First-principles data

[HSE03] Hf2NbMn3 (space group R-3m) (remark: doubtful): V/N = 18.2 Å³ per atom
[r²SCAN+SOC] Sr2LiCuP2 (space group Pmm2) (remark: doubtful: it includes the strain energy of another functional's geometry): E_form = -1.00 eV per atom
[DFT (LDA)] C7H8S (space group P21): average electron effective mass = 1.85 m₀
[evGW0@r²SCAN] ordered InTe0.5Se0.5 (space group P-3m1): theoretical electronic band gap = 1.09 eV
[DFT (PBEsol)] SrCoNi3O8 (space group R-3m): mean density of states in a window of roughly ±0.4 eV centred on E_F = 0.585 states/eV per atom, spin polarisation of the electronic states near the Fermi level = 32.75 %, shear modulus (VRH average) = 41.79 GPa, aggregate Young's modulus Y (VRH) = 109.9 GPa, stiffness matrix element C11 = 241.7 GPa, stiffness matrix element C12 = 100.3 GPa
[PBEsol+SOC] Co2VGeSi2 (space group P4/mmm): mean density of states in a window of roughly ±0.2 eV centred on E_F = 0.769 states/eV per atom, maximum atom-resolved spin moment = 0.239 Bohr magnetons, maximum magnitude of the site-projected orbital moment = 0.012 Bohr magnetons
[optB88-vdW] chalcopyrite CuGaTe2 (space group I-42d), -1.5% uniaxial strain along [100]: average electron effective mass = 0.04 m₀
[r²SCAN+D3(BJ)] titanium ditelluride (space group P63/mmc): E_form = -0.72 eV per atom; vs measured: TiTe2 (P-3m1): formation enthalpy -50.9 kcal/mol
[PET-OMat-S (machine-learned potential)] PbSnTe2 (space group P4/mmm): bulk elastic modulus = 38 GPa
[r²SCAN+D3(BJ)] Sb4S2TeSeCl4 (space group Cm): E_form = -0.59 eV per atom
[HSE06+D3] PbH3F (space group Pnma): ρ_calc = 4.638 g/cm³, average nearest-neighbor distance = 1.841 angstrom, lattice parameter a = 8.437 angstrom, unit cell dimension b = 8.134 angstrom, c-axis lattice parameter = 4.783 angstrom, mean bond length between the Pb site and its 3 nearest neighbours = 1.729 angstrom
[DFT (PBEsol)] Pt3Ag7 (space group Amm2): ρ_calc = 13.88 g/cm³, average nearest-neighbor distance = 2.800 angstrom, lattice parameter a = 4.043 angstrom, unit cell dimension b = 4.027 angstrom, c-axis lattice parameter = 19.70 angstrom, mean bond length between the Ag site and its 12 nearest neighbours = 2.835 angstrom
[hybrid DFT (HSE06)] orthorhombic tantalum(V) nitride: theoretical electronic band gap = 2.22 eV
[DFT (r2SCAN)] Pb4Fe3O8Cl (space group P4/mmm): mean density of states in a window of roughly ±0.4 eV centred on E_F = 0.159 states/eV per atom, spin polarisation of the electronic states near the Fermi level = -61.83 %, maximum atom-resolved spin moment = 4.091 Bohr magnetons; vs measured: ordered moment 3.94 μB (for Fe, 10 K, neutron powder diffraction)
[GAM] Ni7Pd2 (space group P-31m): mean density of states in a window of roughly ±0.2 eV centred on E_F = 1.914 states/eV per atom, spin polarisation of the electronic states near the Fermi level = -85.19 %, maximum atom-resolved spin moment = 0.781 Bohr magnetons
[DFT (r2SCAN)] SrAu2Sn2 (space group P4/nmm) (remark: doubtful): mean density of states in a window of roughly ±0.2 eV centred on E_F = 0.416 states/eV per atom